EAM (force field) gives TiTa (space group Cmmm, no. 65) (-2.4% uniaxial deformation along [100]) a strain energy Es of 2.078 meV/atom and a longitudinal stress in uniaxial tension (+) or compression (−) of -1.514 GPa.
PBE gives Ba2Au3Sb3O8 (space group R32, no. 155) (at 2.5 GPa) a DOS near EF (about ±0.4 eV) of 0.371 states/eV per atom.
PET-OMat-S (machine-learned potential) gives MgCo4S6 (space group R-3, no. 148) a bulk modulus B0 of 116 GPa.
r2SCAN predicts that ordered CdSe0.5Te0.5 (space group P4/mmm, no. 123) (at 1.5 GPa) has a bulk modulus B0 of 68 GPa.
PET-OMat-S (machine-learned potential) gives Ti2Ru3Al3 (space group P-4m2, no. 115) ((100) biaxial strain, ε = +1.6%) a strain energy Es of 2.724 meV/atom and a mean in-plane normal stress in the tension-positive convention of 1.776 GPa.
PBEsol predicts that Ge2ZrSnO6 (space group I4mm, no. 107) has a hole effective mass (harmonic mean over directions) of 1.066 mₑ.
PBE predicts that CdZnSi2S6 (space group R3) has a hole effective mass (harmonic mean over directions) of 0.664 mₑ.
LDA gives MnAg (space group R-3m, no. 166) (remark: not the ground state) a DOS near EF (about ±0.2 eV) of 0.989 states/eV per atom, an average vF of 3.397 10⁵ m/s, a spin polarization near the Fermi level of -58.58 % and a largest single-site spin moment (m_max) of 3.412 μ_B.
PBE gives Ruddlesden–Popper Sr3V2O7 a DOS near EF (about ±0.4 eV) of 0.328 states/eV per atom, a spin polarization near the Fermi level of 52.00 % and a largest single-site spin moment (m_max) of 0.767 μ_B.
PBE predicts that w-BN ((0001) biaxial strain, ε = +3%) has an ε(0) of 7.2. Measurements on unstrained BN (phase not stated) find a static permittivity of 7.1 (298 K, from infrared measurement).
PW91 predicts that NbWTi2Se8 (space group P3m1, no. 156) (at 6 GPa) has a DOS near EF (about ±0.4 eV) of 0.423 states/eV per atom.
PBEsol predicts that L1₂-ordered Pt3Ag (remark: doubtful) has an average vF of 4.041 10⁵ m/s.
GFN1-xTB (tight binding) gives WTiSSe3 (space group P3m1, no. 156) a bulk modulus B0 of 53 GPa.
PBE predicts that L10 FePd (magnetic ordering: ferromagnetic) has a magnetic moment per atom of 1.62 Bohr magnetons per atom. Experiment gives FePd (disordered fcc, Fm-3m) a saturation moment per atom of 1.5 μB (298 K, atomically disordered).
PET-OMat-S (machine-learned potential) predicts that SnGe5Se6 (space group Pm, no. 6) ((001) biaxial strain, ε = +1%) has a mean atomic volume of 25.2 A^3/atom.
RPBE gives TaNbO5 (space group I4mm, no. 107) (remark: doubtful: it includes the strain energy of another functional's geometry) a ΔHf of -2.55 eV atom⁻¹.
r2SCAN gives Mn2BiSb3O8 (space group Ama2) a calculated band gap on the k-point mesh, which may exceed the true gap (0 if below 0.1 eV) of 1.19 eV.
PBE+D3(BJ) gives MgIn3 (space group I4/mmm, no. 139) a DOS near EF (about ±0.2 eV) of 0.414 states/eV per atom, an average vF of 12.48 10⁵ m/s and a total energy with respect to the P4/mmm structure of -5.54 meV/atom.
GW (G₀W₀@PBE) predicts that VFeSb (space group F-43m) has a calculated bandgap of 0.46 eV.
PBE+D4 predicts that InGa5Al2N8 (space group Cm) (remark: doubtful: it includes the strain energy of another functional's geometry) has a ΔHf of -0.73 eV atom⁻¹.
PBE predicts that Ba2SrIrO6 (space group Fm-3m, no. 225) (remark: not the ground state) has a DOS near EF (about ±0.2 eV) of 0.187 states/eV per atom, a spin polarization near the Fermi level of 27.03 % and a largest single-site spin moment (m_max) of 1.515 μ_B.
PBEsol predicts that Co2NiAl (space group I4/mmm, no. 139) has a unit-cell parameter a of 3.518 Å, a c-axis length of 7.070 Å, a density of 7.725 g/cm³, an avg. NN distance rNN of 2.488 Å, a shortest Ni–neighbor distance in the first coordination shell of 2.488 Å and a maximum distance from Ni to its first-shell neighbors of 2.494 Å.
PBEsol gives rhombohedral GeSe (space group R3m, no. 160) a bulk modulus B0 of 50 GPa. In experiments on GeSe (Pnma), the bulk modulus is 37.9 GPa.
revPBE gives hexagonal Y2O3 (space group P-3m1, no. 164) ((0001) biaxial strain, ε = +0.5%) a calculated bandgap of 4.16 eV. Measurements on unstrained Y2O3 (Ia-3) find a band gap of 5.5 eV.
r2SCAN+rVV10 gives TaSi3Ge4 (space group P-43m, no. 215) a DOS near EF (about ±0.2 eV) of 0.442 states/eV per atom.
LDA predicts that CoFe (space group P2/c) has a ΔHf of 0.07 eV atom⁻¹.
PBEsol gives Ta2Nb2VN5 (space group Imm2, no. 44) a maximum distance from V to its first-shell neighbors of 2.197 Å.
PBEsol predicts that TaVO4 (space group P-421m, no. 113) (in the TaNbO4 lattice) has a DOS near EF (about ±0.4 eV) of 0.372 states/eV per atom, a spin polarization near the Fermi level of 89.45 % and a largest single-site spin moment (m_max) of 1.725 μ_B.
PBE+D3(BJ) predicts that AuScI4 (space group C2/m, no. 12) has an average distance from the I site to its first coordination shell of 2.893 Å.
PBE gives Zn4Se3O (space group P-43m) a calculated direct gap Eg,dir of 0.273 eV.
PBE gives HgTe (space group F-43m, no. 216) a bulk modulus B0 of 35 GPa. As measured, it has a bulk modulus of 42.2 GPa (quoted from Landolt-Börnstein).
r2SCAN+rVV10 gives PtGe (space group R-3m) a DOS near EF (about ±0.2 eV) of 0.413 states/eV per atom and an average vF of 3.122 10⁵ m/s.